DFT results

Sc<sub>2</sub>AlN<sub>3</sub> [P2<sub>1</sub>/m, no. 11] was studied in r2SCAN, where its isotropic aggregate V<sub>S</sub> equals 6.114 km/s and its elastic Debye temperature θ<sub>D</sub> equals 921.4 K.
Within PET-OMat-S (machine-learned potential), Pt<sub>7</sub>Au [Fm-3m, no. 225] (remark: without LO-TO splitting) is found to have a maximum zone-center phonon frequency (no LO-TO splitting) of 187 cm⁻¹.
ordered In<sub>0.75</sub>Ga<sub>0.25</sub>Sb [Amm2, no. 38] was studied in PET-MAD-S 1.6+D3(BJ) (machine-learned potential), where its elastic Debye temperature θ<sub>D</sub> equals 202.8 K.
Within r2SCAN, LaCoPoO<sub>6</sub> [P312, no. 149] ((0001) in-plane biaxial strain of +3%) (remark: without LO-TO splitting) is found to have a maximum zone-center phonon frequency (no LO-TO splitting) of 641 cm⁻¹.
AgTeF<sub>6</sub> [Fm-3m, no. 225] was studied in SevenNet-0 (machine-learned potential), where its V/N equals 21.4 Å^3/atom.
Within PET-OMat-S (machine-learned potential), KNaTeBr<sub>6</sub> [P312, no. 149] is found to have a compression modulus of 9 GPa.
cubic TiAl<sub>3</sub> ((001) in-plane biaxial strain of +1%) was studied in r2SCAN, where its density ρ equals 3.409 g/cm^3, its nearest-neighbor distance averaged over all atoms equals 2.803 Å, its minimum first-shell coordination distance d<sub>min</sub> of Al equals 2.803 Å, its longest Al–neighbour distance in the first coordination sphere equals 2.825 Å and its out-of-plane strain ε<sub>⊥</sub> for the (001) orientation equals -0.614 %. In the lab, unstrained TiAl3 (I4/mmm) shows a density of 3.3 g/cm³.
Within r2SCAN-L, A15 Mo<sub>3</sub>Pt is found to have a V/N of 15.7 Å^3/atom. Experimentally, it has a volume of 15.50 Å³/atom (diffraction).
ordered Hg<sub>0.4</sub>Zn<sub>0.6</sub>Se<sub>0.8</sub>Te<sub>0.2</sub> [R3m, no. 160] was studied in PBEsol, where its compression modulus equals 54 GPa.
Within HSE06, Zr<sub>4</sub>TiNb<sub>3</sub>Ge<sub>4</sub> [I-42m, no. 121] (remark: without LO-TO splitting) is found to have a maximum zone-center phonon frequency (no LO-TO splitting) of 326 cm⁻¹.
Within r2SCAN+rVV10+SOC, ordered Hf<sub>0.25</sub>Ti<sub>0.75</sub>P [Pm-3m, no. 221] is found to have a theoretical bandgap energy of 0.00 eV.
Within r2SCAN, In4As3Sb [R3m] (-1% biaxial strain in the (0001) plane) is found to have a V/N of 29.7 Å^3/atom.
Within r2SCAN+SOC, Cu<sub>3</sub>Sc<sub>3</sub>SiSe<sub>8</sub> [P-4, no. 81] ((001) in-plane biaxial strain of -2.4%) is found to have a strain energy of 2.797 meV/atom and a ⟨σ<sub>∥</sub>⟩ (tension positive) of -0.775 GPa.
Within PBEsol, chalcopyrite CuGaSe<sub>2</sub> ((100) in-plane biaxial strain of +0.5%) (remark: without LO-TO splitting) is found to have a maximum zone-center phonon frequency (no LO-TO splitting) of 243 cm⁻¹. In the lab, unstrained CuGaSe2 (chalcopyrite, I-42d) shows a highest zone-centre phonon of 273 cm⁻¹ (single crystal, E mode, Raman).
Within r2SCAN, MgIn2SeS3 [P1] is found to have a directionally averaged hole effective mass (harmonic mean) of 0.574 mₑ, a highest Γ-point phonon frequency of the simulation cell of 344.1 cm⁻¹ and an energy relative to the composition-weighted average of MgIn<sub>2</sub>Se<sub>4</sub> and MgIn<sub>2</sub>S<sub>4</sub> in their I-4 forms of 1.694 meV/atom.
alpha-SrSiO3 [C2/c] (+3.6% biaxial strain in the (001) plane) was studied in PBEsol (remark: without LO-TO splitting), where its maximum zone-center phonon frequency (no LO-TO splitting) equals 1109 cm⁻¹.